{"compound": "MgAgAs-type GePtTi", "method": "DFT (LDA)", "average volume per atom [Å3/atom]": 16.9}
{"compound": "TiRuRhAl", "space_group": "Imm2", "method": "BEEF-vdW", "average volume per atom [Å3/atom]": 14.2}
{"compound": "GaNb2Ti", "space_group": "P42/mmc, no. 131", "method": "DFT-r2SCAN", "average volume per atom [Å3/atom]": 16.9}
{"compound": "Fr3CsPt2H4", "space_group": "Amm2", "system": "+3% biaxial strain in the (100) plane", "method": "DFT (LDA)", "average volume per atom [Å3/atom]": 25.5}
{"compound": "C4Ta2VW", "space_group": "Pmm2, no. 25", "method": "SevenNet-l3i5 (machine-learned potential)", "average volume per atom [Å3/atom]": 10.7}
{"compound": "MgPt5", "space_group": "Cmmm", "system": "+1.5% uniaxial strain along [100]", "method": "DFT-r2SCAN", "average volume per atom [Å3/atom]": 15.3}
{"compound": "Hf2In3Mg", "space_group": "P2/m, no. 10", "method": "DFT-HSE06", "average volume per atom [Å3/atom]": 21.4}
{"compound": "YScAg3", "space_group": "Cmcm", "method": "DFT-HSE06", "average volume per atom [Å3/atom]": 21.1}
{"compound": "Ni2PdPt", "space_group": "P4/mmm, no. 123", "method": "EAM (force field)", "average volume per atom [Å3/atom]": 12.8}
{"compound": "Hg2Mg3Te5", "space_group": "R3m, no. 160", "method": "DFT-r2SCAN", "average volume per atom [Å3/atom]": 34.5}
{"compound": "Cl4Na2Yb", "space_group": "I4/mmm, no. 139", "method": "DFT-HSE06", "average volume per atom [Å3/atom]": 30.5}
{"compound": "Hf2O9PbSr3", "space_group": "P-3m1, no. 164", "method": "r2SCAN+rVV10", "average volume per atom [Å3/atom]": 14.2}
{"compound": "NbRu7", "space_group": "Cmm2", "method": "PET-OMat-S (machine-learned potential)", "average volume per atom [Å3/atom]": 14.3}
{"compound": "Ti3Mo2", "space_group": "R-3m", "method": "HISS", "average volume per atom [Å3/atom]": 16.1}
{"compound": "PdAgO2", "space_group": "Pmmm", "system": "-2% biaxial strain in the (001) plane", "method": "BEEF-vdW", "average volume per atom [Å3/atom]": 14.2}
{"compound": "FeGa", "space_group": "Pm-3m", "method": "DFT-PBEsol", "average volume per atom [Å3/atom]": 11.6, "measured": "FeGa (R-3m): volume 13.33 Å³/atom (diffraction)"}